DFT results

monoclinic ZrTiC (zirconium titanium carbide) (C2/m, No. 12) | r2SCAN+SOC | volume 15.2 Å³/atom
Mn3Pt (Pm-3m) | optB88-vdW | density of states within about 0.2 eV of the Fermi level 1.234 states/eV per atom | mean Fermi velocity 3.523 10⁵ m/s | spin polarisation near the Fermi level 15.41 % | largest spin moment on one atom 0.501 μB; vs measured: ordered moment 3 μB (for Mn, give or take 0.3, at 77 K, by neutron diffraction, on a powder)
GaCl3 (P-1) | rVV10 (remark: without LO-TO splitting) | top optical phonon 424 cm-1
trigonal MgY<sub>2</sub>S<sub>3</sub> (magnesium yttrium sulfide) (P-3m1, No. 164) | r2SCAN (remark: doubtful) | resistivity times mean free path, ρλ (along c) 166.4 10⁻¹⁶ Ω m²
tetragonal LaCuAl<sub>5</sub> intermetallic (P4/mmm, No. 123) | N12-SX | calculated band gap 0.00 eV
trigonal Sn<sub>6</sub>SSe<sub>4</sub>Te (P3m1, No. 156) | r2SCAN (remark: doubtful: the gap is so narrow that the bands may be inverted) | hole mass (harmonic mean over directions) 0.445 m_e
cubic IrPTe (P2<sub>1</sub>3, No. 198) | LDA | calculated band gap 0.71 eV
orthorhombic dicalcium cuprate (Immm, No. 71) | MS0 | density of states within about 0.2 eV of the Fermi level 0.113 states/eV per atom
rhombohedral Y<sub>2</sub>CBr<sub>2</sub> (R-3m, No. 166), sheared by +2.4% between the [11-20] and [0001] axes | DD-RSH-CAM | calculated smallest direct gap 1.935 eV
hexagonal Ag<sub>3</sub>Sn intermetallic (P6<sub>3</sub>/mmc, No. 194) | SCAN+rVV10 | density of states within about 0.2 eV of the Fermi level 0.263 states/eV per atom
cubic HfWCu<sub>4</sub> intermetallic (F-43m, No. 216), constrained to the HfWZn<sub>4</sub> lattice | HSE03 | net moment 0.60 μB/atom
cubic ScFe intermetallic (Pm-3m, No. 221) | HSE06 (remark: without LO-TO splitting) | top optical phonon 191 cm-1
tetragonal Sc<sub>4</sub>Zr<sub>2</sub>Bi<sub>2</sub>ON (I4/mmm, No. 139) | LDA | volume 17.3 Å³/atom
tetragonal CoAg<sub>2</sub>SnSe<sub>4</sub> (cobalt silver tin selenide) (I-4, No. 82) | HSE06 (remark: not the ground state; doubtful: it includes the strain energy of another functional's geometry) | energy of formation -0.42 eV/atom
tetragonal Sc<sub>2</sub>Al<sub>3</sub> intermetallic (P4/m, No. 83) | HSE06 (remark: without LO-TO splitting) | top optical phonon 309 cm-1
tetragonal BaGaSiF (P4/nmm, No. 129), constrained to the BaAlSiF lattice | PBEsol (remark: doubtful: a control may not isolate what it is meant to, or may not be quite as described; without LO-TO splitting) | top optical phonon 300 cm-1